Compound	Symmetry	Functional	Volume [Å³ per atom]	experiment
Li3Si	R-3m	PBE	14.5	-
orthorhombic Hf3Ni4Si4	Immm	PBE	14.2	-
trigonal FeNbSe2	P3m1	r2SCAN+rVV10	20.4	-
orthorhombic K2AgCuO4	Amm2	r2SCAN+rVV10	17.4	-
rhombohedral ZrTiF6	R-3	r2SCAN+rVV10	16.6	ZrTiF6 (Fm-3m): volume 17.29 Å³/atom (diffraction)
Mn2FeSb2	Ibam	r2SCAN	20.4	-
rhombohedral NaEuO2	R-3m	r2SCAN+rVV10	14.3	-
Cs2CrCl6	I4/mmm	r2SCAN+U	30.2	-
trigonal SrCo2TeO6	P-31c	r2SCAN+U	13.9	-
CdIn2Se4	P-42m	r2SCAN+rVV10	28.6	-
triclinic H4POCl	P1	r2SCAN+D4	13.4	-
trigonal K2Sc4O7	P-31m	PBE	14.5	-
hexagonal Hf2Zr3N	P6_3/mmc	r2SCAN	19.4	-
orthorhombic GdReO4I2	C222_1	r2SCAN	24.4	-
spinel zinc aluminum sulfide	-	PBEsol	17.7	volume 17.88 Å³/atom (diffraction)
cubic CaLaAl2	Fm-3m	r2SCAN	26.7	-